cubic CaAgLaGa (F-43m); PBEsol; elastic constant C44 33.17 GPa; Drude plasma energy (mean over directions) 4.290 eV; resistivity times mean free path, ρλ (mean over directions) 13.73 10⁻¹⁶ Ω m²; Poisson's ratio (Hill average) 0.302; longitudinal speed of sound in a polycrystal 3.789 km/s; transverse speed of sound in a polycrystal 2.017 km/s
tetragonal ordered K0.5Na0.5LiS (P4mm); PBEsol; formation energy -1.23 eV/atom
RbCsZn2P2 (P-3m1); HLE16; calculated band gap 1.85 eV
trigonal Bi4Sb2S3 (P-3m1), +1.5% (0001) biaxial strain; r2SCAN+D3(BJ); calculated smallest direct gap 0.764 eV
orthorhombic ordered Si0.5Ge0.5 (I212121); PET-OMAD-S (machine-learned potential) (remark: without LO-TO splitting); highest zone-center phonon frequency 470 cm-1; vs experiment: Si0.5Ge0.5 (diamond-type random alloy, Fd-3m): highest zone-centre phonon 490 cm⁻¹ (film, 300 K, Raman scattering)
PbBi2S4 (R-3m); LDA; hole mass (harmonic mean over directions) 0.256 m_e
monoclinic Mg3PBr3 (Pm); r2SCAN; calculated band gap 2.54 eV
MgTiAu2 (P63/mmc); r2SCAN+SOC; formation energy -0.46 eV/atom
trigonal ordered In0.25Al0.75Sb0.25As0.75 (P3m1), +1.5% (10-10) biaxial strain; r2SCAN; energy relative to the unstrained cell 4.790 meV/atom; mean in-plane stress, positive in tension 1.950 GPa
tetragonal MgCo2B2 (I4/mmm); LDA; calculated band gap 0.00 eV
trigonal Sr2PbSe3 (P-3m1); MS0; formation energy -1.64 eV/atom
tetragonal ordered AlAs0.25Sb0.75 (P-4m2), -1% strain applied along the [100] axis; PBEsol; volume 27.5 Å³/atom